Simulation summary

We ran HSE06 hybrid DFT on Pd2Ni2SnGe in C2/m and found that its density of states within about 0.4 eV of the Fermi level is 0.192 states/eV per atom.
We ran DFT (PBEsol) on FePt3Ni12 in P4/mmm and found that its lattice constant a is 3.575 Å, its lattice constant c is 14.27 Å, its density is 12.25 g/cm³ and its mean distance to the nearest neighbour is 2.499 Å.
We ran PET-OMat-S (machine-learned potential) on Sr2MgNbO6 in C2/m (+1.5% (001) biaxial strain) and found that its energy relative to the unstrained cell is 3.710 meV/atom and its mean in-plane stress, positive in tension is 2.952 GPa.
We ran r2SCAN meta-GGA on Ba4Ga in I4/m and found that its bulk modulus is 11 GPa.
We ran DFT (PBEsol) on Mn4GaAlN2 in P-6m2 and found that its formation energy is -0.41 eV per atom.
We ran rev-vdW-DF2 on Hf6ZnBi2 in P-62m (remark: doubtful: it includes the strain energy of another functional's geometry) and found that its formation energy is -0.20 eV per atom.
When K4CdAs2 (R-3m) is measured, the volume is 38.42 Å³/atom (diffraction). When K4CdAs2 in R-3m is calculated with PET-OMAD-S+D3(BJ) (machine-learned potential), the volume is 34.9 Å³ per atom.
We ran RS-DDH on CIF3 (trifluoroiodomethane) in Cmc21 and found that its calculated smallest direct gap is 6.750 eV.
We ran DFT (PBEsol) on chalcopyrite AgAlS2 in I-42d (+1% biaxial strain in the (100) plane) and found that its energy relative to the unstrained cell is 0.773 meV/atom and its mean in-plane stress, positive in tension is 0.659 GPa.
When MgMoO4 (C2/m) is measured, the refractive index is 1.82 (powder, at 589 nm, least principal value, grain immersion in white light). When β-MgMoO4 in C2/m is calculated with HSE06+BSE, the binding energy of the lowest direct exciton is 2.324 eV, the energy of the lowest bright exciton is 4.336 eV and the refractive index at 589 nm with excitons is 1.923.
We ran HSE06 hybrid DFT on CeAg3Sb2 in P-3m1 (remark: doubtful: it includes the strain energy of another functional's geometry) and found that its formation energy is -0.63 eV per atom.
When Cu5Co2Ni5 in C2/m is calculated with r2SCAN meta-GGA, the calculated band gap is 0.00 eV.